compound & space group & theory & remark & bulk modulus K [GPa] & experiment \\
\hline
VPbO2Se & P4/mmm & PET-OMat-S (machine-learned potential) & - & 100 & - \\
Al5InP6 & P3m1 & MACE-MPA-0+D3(BJ) (machine-learned potential) & - & 90 & - \\
zinc chromite & I4_1/amd & PET-OMat-S (machine-learned potential) & doubtful & 172 & ZnCr2O4 (spinel, Fd-3m): bulk modulus = 183.1 GPa \\
Sn & Pm-3m & AM05 & - & 53 & Sn (I41/amd): bulk modulus = 56.82 GPa (diamond anvil XRD) \\
calcium nitride fluoride & P-3m1 & SevenNet-0+D3(BJ) (machine-learned potential) & - & 68 & - \\
bismuth & Im-3m & PET-OMAD-S (machine-learned potential) & - & 58 & Bi (R-3m): bulk modulus = 30.8 GPa (295 K, measured on polycrystal) \\
TiVSi2 & Pmmm & PET-OMat-S (machine-learned potential) & - & 147 & - \\
cubic perovskite barium ruthenate & Pm-3m & DFT (LDA) & doubtful & 203 & - \\
CuAu-ordered In0.5Ga0.5Sb & P-4m2 & DFT (PBE) & - & 40 & - \\
GaInBSb3 & P3m1 & PET-OMAD-S (machine-learned potential) & - & 55 & - \\
MnCrAs2 & Pnnm & SevenNet-l3i5 (machine-learned potential) & - & 87 & - \\
TaMo2CN2 & Cm & PET-OMat-S (machine-learned potential) & - & 348 & - \\
Zn3Hg3S5Se & P3m1 & PET-OMat-S (machine-learned potential) & - & 55 & - \\
PbHgSe2 & P4/mmm & PET-MAD-S 1.6 (machine-learned potential) & - & 52 & - \\
ordered Si0.5Ge0.5 & P-6m2 & DFT (PBE) & - & 74 & - \\
Cr3LiO8 & Pnnm & PET-OMat-S (machine-learned potential) & not the ground state & 43 & - \\